{"compound": "Er6MnBi2", "space_group": "P-62m", "method": "r²SCAN", "bulk modulus K [GPa]": 58}
{"compound": "SmYCo4", "space_group": "F-43m", "system": "(111) face", "method": "r²SCAN", "meta-GGA (r2SCAN) adsorption energy for *F [eV]": -2.538}
{"compound": "Rb4AuI3", "space_group": "Cmmm", "system": "neutral vacant I site", "method": "r2SCAN+rVV10", "total magnetic moment change ΔM upon vacancy formation [μ_B]": 1}
{"compound": "chalcopyrite MgSiAs2", "system": "Ga substituting for Mg", "method": "a hydrogen-like model (on r2SCAN's band mass)", "remark": "a hydrogen-like estimate", "donor level below the CBM (HSE06) [eV]": 0.04, "HSE06 depth of the defect's deepest level from the nearer band edge [eV]": 0.04}
{"compound": "ZrTaN3", "space_group": "Ibca", "system": "compare: mixture", "method": "BEEF-vdW against the same mixture relaxed again", "E(compound) − E(competing-phase mixture) in BEEF-vdW [meV per atom]": -16}
{"compound": "Er4RuHg", "space_group": "F-43m", "method": "r2SCAN+rVV10", "modulus of rigidity [GPa]": 31, "Young's modulus of elasticity [GPa]": 82}
{"compound": "Co2Ir", "space_group": "Cm", "system": "dilute-limit Si incorporation", "method": "r²SCAN", "solution energy of Si relative to its pure element [eV]": -0.91, "solution energy of Si at the solubility limit [eV]": 0.79, "ΔV_rel(Si) [Å³]": 0.4}
{"compound": "CsInF3", "space_group": "Fm-3m", "method": "r²SCAN", "modulus of rigidity [GPa]": 13, "Young's modulus of elasticity [GPa]": 34}
{"compound": "Cu8GaAl7O16", "space_group": "R-3m", "method": "B3LYP", "ΔH_f [eV per atom]": -2.27}
{"compound": "Sr8Al11SbO24Se2", "space_group": "P-4", "method": "HSE06", "calculated bandgap energy [eV]": 2.90}
{"compound": "Cu2Al2SeS3", "space_group": "C2", "method": "r²SCAN", "modulus of rigidity [GPa]": 36, "Young's modulus of elasticity [GPa]": 95}
{"compound": "hexagonal close-packed Y", "system": "(10-12) face", "method": "r²SCAN", "workfunction [eV]": 2.96, "measured": "Y (P63/mmc): work function 3.1 eV (photoelectric measurement)"}
{"compound": "Mg2AgGa3", "space_group": "Cmcm", "method": "r²SCAN", "theoretical density [g/cm³]": 5.57, "E_hull (compound itself excluded from the hull) [meV per atom]": 70, "cohesive energy of the solid [eV per atom]": 2.55, "DOS(E_F) [per eV per atom]": 0.29}
{"compound": "Ra3Y4O9", "space_group": "R-3", "method": "HSE06", "calculated bandgap energy [eV]": 4.64}
{"compound": "La3Sn4", "space_group": "Cmcm", "system": "(001) surface", "method": "GGA-PBEsol", "workfunction [eV]": 3.72}
{"compound": "La2O2Se", "space_group": "P-3m1", "method": "r2SCAN+D4", "atomic volume [Å³/atom]": 20.6, "measured": "volume 20.44 Å³/atom (diffraction)"}